{"formula": "LuAgS2", "sg": "I41md", "case": "at 3 GPa", "xc": "DD-r2SCANH", "calculated direct gap Eg,dir [eV]": 3.629}
{"formula": "cyclododecasulfur (sulfur)", "xc": "evGW0@r2SCAN", "calculated direct gap Eg,dir [eV]": 4.027}
{"formula": "Sr3ZrTi2O9", "sg": "P-3m1", "case": "on the lattice of Ba3ZrTi2O9", "xc": "DD-RSH-CAM", "calculated direct gap Eg,dir [eV]": 4.822}
{"formula": "antimony(III) oxide (Sb₂O₃)", "sg": "P2₁/m, #11", "case": "at p = 8 GPa", "xc": "HSE06+D3(BJ)", "calculated direct gap Eg,dir [eV]": 3.083, "experiment": "Sb2O3 (orthorhombic, Pccn) at ambient pressure: optical gap 3.3 eV"}
{"formula": "AgF₄Sb", "sg": "P4/mmm, #123", "xc": "LDA", "calculated direct gap Eg,dir [eV]": 1.712}
{"formula": "Ge₂Se₅Sn₄Te", "sg": "P3m1, #156", "case": "[11̄00]–[112̄0] shear strain: +3%", "xc": "AM05", "calculated direct gap Eg,dir [eV]": 0.301}
{"formula": "Al₂Ga₄InN₇", "sg": "R3m, #160", "xc": "SCAN", "calculated direct gap Eg,dir [eV]": 1.283}
{"formula": "O₄Sn₂Ti", "sg": "P4₂/mbc, #135", "xc": "HSE06", "calculated direct gap Eg,dir [eV]": 2.096, "experiment": "optical gap 1.5 eV (roughly, the onset of the photovoltage, at an unstated temperature, by surface photovoltage spectroscopy, on a powder)"}
{"formula": "At₃P", "sg": "R3̄, #148", "case": "(0001) biaxial strain, ε = +0.75%", "xc": "HSE06+D3(BJ)", "calculated direct gap Eg,dir [eV]": 2.196, "direction-averaged hole mass mh (harmonic mean) [m_0]": 0.935}
{"formula": "BaGe₃O₄", "sg": "P6̄2c, #190", "xc": "GW (G0W0 from HSE06)", "calculated direct gap Eg,dir [eV]": 3.701}
{"formula": "As₃Fr₂", "sg": "Fmmm, #69", "xc": "HSE06", "calculated direct gap Eg,dir [eV]": 0.896}
{"formula": "MgPb4SSe4", "sg": "I4/m", "case": "+1% biaxial strain in the (001) plane, other dimensions held", "xc": "HSE06", "remark": "doubtful: the k-points may have missed a band edge, or a crossing of bands", "calculated direct gap Eg,dir [eV]": 1.550}